scheelite-type terbium chromate(V) by r2SCAN+U -> mean atomic volume 11.8 Å³ per atom [measured: TbCrO4 (I41/amd): volume 13.44 Å³/atom (diffraction)]
MnO₁₆P₄V₃ (space group #6) by r2SCAN+U -> theoretical smallest direct gap 0.28 eV
AuGdO₃ (space group #57) by DFT (r2SCAN) -> VB1–VB2 splitting in the spin channel of the VBM 0.00 eV
TlAgB2Cl8 (space group R-3) by r2SCAN+rVV10 -> me* 1.10 mₑ
Ca₂CuIr (space group #123) by DFT (r2SCAN) -> Ca 3d partial density of states at the Fermi level per eV per Ca atom 0.19, Ir 5d partial density of states at the Fermi level per eV per Ir atom 0.23, Cu 3d partial density of states at the Fermi level per eV per Cu atom 0.024
Sr3RhPd (space group P21/c) by DFT (r2SCAN) -> EFG Vzz (Rh) 2.70 ×10²¹ V/m², EFG asymmetry parameter η at the Rh site 0.81, EFG Vzz (Pd) -6.44 ×10²¹ V/m², EFG asymmetry parameter η at the Pd site 0.16, magnitude of e²qQ/h at the Pd site 103 MHz, highest zero-field quadrupole resonance frequency of the Pd nuclei 30.7 MHz
Hg₃Sn₃Th₂ (space group #47) by DFT (r2SCAN) -> reflectivity for light of wavelength 450 nm 57 %, reflectivity for light of wavelength 550 nm 65 %, reflectivity for light of wavelength 633 nm 66 %, reflectivity for light of wavelength 650 nm 67 %
B2 CoSc by DFT (r2SCAN) -> ε″ (interband, 0.5 eV) 7.9, ε″ (interband, 0.75 eV) 20, ε″ (interband, 1 eV) 30, ε″ (interband, 1.25 eV) 27, ε″ (interband, 1.5 eV) 24, ε″ (interband, 2 eV) 17
SnY₂Zn (space group #11) by DFT (r2SCAN) -> mean Bader charge on yttrium atoms 1.56 e, mean Bader charge on zinc atoms -1.35 e, mean Bader charge on tin atoms -1.77 e
AgCl₆V (space group #148) by DFT (r2SCAN) -> E_form -1.05 eV atom⁻¹
Y2Ru3 (space group Cmce) by DFT (r2SCAN) -> bulk resistivity times mean free path along the axis where the product is largest 94.6 ×10⁻¹⁶ Ω m²
AlCrLi₂O₄ (space group #10) by r2SCAN+U -> m*_DOS (electrons) 6.9 mₑ, conduction band effective density of states Nc at 300 K 4.6e+20 cm^-3, energy offset of the next same-spin conduction band 0.20 eV, effective mass of holes 4.0 mₑ, density of states effective mass of holes 6.0 mₑ, NV (300 K) 3.6e+20 cm^-3
ZrRhIrCu (space group Pmmm) by DFT (r2SCAN) -> theoretical band gap 0.00 eV
Ca₆InSi₂ (space group #71) by DFT (r2SCAN) -> mean atomic volume 29.8 Å³ per atom
HfRh₆Zn₅ (space group #65) by DFT (r2SCAN) -> mean atomic volume 13.9 Å³ per atom
BaO₇P₂Pt (space group #62) by DFT (r2SCAN) -> number of electrons in occupied 5p states per Ba atom 6.0, barium 5p band centre (filled states only, valence band top at zero) -13.09 eV, number of electrons in occupied 5d states per Pt atom 8.4, platinum 5d band centre (filled states only, valence band top at zero) -3.06 eV, number of electrons in occupied 3p states per P atom 1.0, phosphorus 3p band centre (filled states only, valence band top at zero) -7.89 eV